{"formula": "In5Al2P4As3", "sg": "R3m", "case": "+2.4% biaxial strain in the (0001) plane, other dimensions held", "xc": "HSE06", "remark": "without LO-TO splitting", "highest optical phonon frequency at Γ [cm-1]": 426}
{"formula": "AlSiTa", "sg": "Fdd2", "xc": "HSE06", "remark": "without LO-TO splitting", "highest optical phonon frequency at Γ [cm-1]": 420}
{"formula": "ClF6Na", "sg": "R-3", "xc": "PBE0-1/3", "remark": "without LO-TO splitting", "highest optical phonon frequency at Γ [cm-1]": 605}
{"formula": "Cr3V2", "sg": "I4/mmm", "case": "-1% biaxial strain in the (110) plane", "xc": "MACE-MPA-0 (machine-learned potential)", "remark": "without LO-TO splitting", "highest optical phonon frequency at Γ [cm-1]": 316}
{"formula": "CaLaPdZn2", "sg": "Imm2", "case": "-1.2% biaxial strain in the (100) plane", "xc": "HSE06", "remark": "without LO-TO splitting", "highest optical phonon frequency at Γ [cm-1]": 233}
{"formula": "Al3AsP2", "sg": "Pmn21", "xc": "PBEsol", "remark": "without LO-TO splitting", "highest optical phonon frequency at Γ [cm-1]": 448}
{"formula": "Cd3Se4Sn", "sg": "I-42m", "case": "on the lattice of Cd3ZnSe4", "xc": "PBEsol", "remark": "without LO-TO splitting", "highest optical phonon frequency at Γ [cm-1]": 227}
{"formula": "NiPY", "sg": "P63/mmc", "xc": "HSE06", "remark": "without LO-TO splitting", "highest optical phonon frequency at Γ [cm-1]": 345}
{"formula": "AsIS", "sg": "C2/m", "case": "on the lattice of SbSI", "xc": "rVV10", "remark": "without LO-TO splitting", "highest optical phonon frequency at Γ [cm-1]": 348}
{"formula": "AlCo2Ga", "sg": "Fm-3m", "xc": "HSE06", "remark": "without LO-TO splitting", "highest optical phonon frequency at Γ [cm-1]": 342}
{"formula": "SrMgZn4", "sg": "P6/mmm", "xc": "PBEsol", "remark": "without LO-TO splitting", "highest optical phonon frequency at Γ [cm-1]": 235}
{"formula": "Ag2BeS4Sn", "sg": "I-42m", "xc": "r²SCAN", "remark": "without LO-TO splitting", "highest optical phonon frequency at Γ [cm-1]": 540}
{"formula": "Al2LuPd4Y", "sg": "P-6m2", "xc": "PBEsol", "remark": "without LO-TO splitting", "highest optical phonon frequency at Γ [cm-1]": 296}
{"formula": "Mg5S4Se", "sg": "R3m", "xc": "HSE03", "remark": "without LO-TO splitting", "highest optical phonon frequency at Γ [cm-1]": 408}
{"formula": "YCu3Sb2", "sg": "P-3m1", "xc": "PBEsol", "remark": "without LO-TO splitting", "highest optical phonon frequency at Γ [cm-1]": 191}
{"formula": "CH4", "sg": "C2/c", "case": "at 6 GPa", "xc": "rVV10", "remark": "without LO-TO splitting", "highest optical phonon frequency at Γ [cm-1]": 3149}
{"formula": "C3GeSi4", "sg": "Pmm2", "case": "+1% biaxial strain in the (001) plane", "xc": "HSE06", "remark": "without LO-TO splitting", "highest optical phonon frequency at Γ [cm-1]": 790}
{"formula": "BrI3Sn", "sg": "P21", "case": "at 4 GPa", "xc": "rVV10", "remark": "without LO-TO splitting", "highest optical phonon frequency at Γ [cm-1]": 246}
{"formula": "AlAs3Ga3P", "sg": "P3m1", "case": "+2% biaxial strain in the (0001) plane", "xc": "PET-OMat-S+D3(BJ) (machine-learned potential)", "remark": "without LO-TO splitting", "highest optical phonon frequency at Γ [cm-1]": 368}
{"formula": "NaAlAsH", "sg": "P63mc", "xc": "PBE0", "remark": "without LO-TO splitting", "highest optical phonon frequency at Γ [cm-1]": 1669}
{"formula": "Mg2MoO5", "sg": "Cmcm", "xc": "r²SCAN", "remark": "without LO-TO splitting", "highest optical phonon frequency at Γ [cm-1]": 860}
{"formula": "AlGaNSb", "sg": "Cc", "xc": "PBEsol", "remark": "without LO-TO splitting", "highest optical phonon frequency at Γ [cm-1]": 641}
{"formula": "AlCW2", "sg": "P63/mmc", "case": "-1.5% biaxial strain in the (10-10) plane", "xc": "PBEsol", "remark": "without LO-TO splitting", "highest optical phonon frequency at Γ [cm-1]": 717}
{"formula": "CSe2TaV", "sg": "P3m1", "case": "+1.5% biaxial strain in the (11-20) plane, other dimensions held", "xc": "r²SCAN+D3(BJ)", "remark": "without LO-TO splitting", "highest optical phonon frequency at Γ [cm-1]": 581}
{"formula": "Cd3Hg2SeTe4", "sg": "R3m", "case": "-0.8% biaxial strain in the (10-10) plane", "xc": "PBEsol", "remark": "without LO-TO splitting", "highest optical phonon frequency at Γ [cm-1]": 165}
{"formula": "Ag2Te", "sg": "P63/mmc", "xc": "SG4", "remark": "without LO-TO splitting", "highest optical phonon frequency at Γ [cm-1]": 156}
{"formula": "FeMnO3", "sg": "R-3", "xc": "r²SCAN", "remark": "without LO-TO splitting", "highest optical phonon frequency at Γ [cm-1]": 592}
{"formula": "scheelite-type O4SiZr", "case": "+0.8% biaxial strain in the (001) plane", "xc": "rigid-ion Morse (force field)", "remark": "without LO-TO splitting", "highest optical phonon frequency at Γ [cm-1]": 902, "measured": "unstrained O4SiZr (I41/a): highest zone-centre phonon = 887 cm⁻¹ (298 K, Raman)"}
{"formula": "Co2GaHf", "sg": "P4/mmm", "case": "+3% biaxial strain in the (001) plane, other dimensions held", "xc": "MACE-MPA-0 (machine-learned potential)", "remark": "without LO-TO splitting", "highest optical phonon frequency at Γ [cm-1]": 169}
{"formula": "Ba2O9V3", "sg": "P21", "case": "+1.5% uniaxial strain along [001]", "xc": "r²SCAN", "remark": "without LO-TO splitting", "highest optical phonon frequency at Γ [cm-1]": 944}
{"formula": "Ag2PS4", "sg": "I-42m", "xc": "PBEsol", "remark": "without LO-TO splitting", "highest optical phonon frequency at Γ [cm-1]": 536}
{"formula": "PbZn4SeTe4", "sg": "R3m", "xc": "r²SCAN", "remark": "without LO-TO splitting", "highest optical phonon frequency at Γ [cm-1]": 204}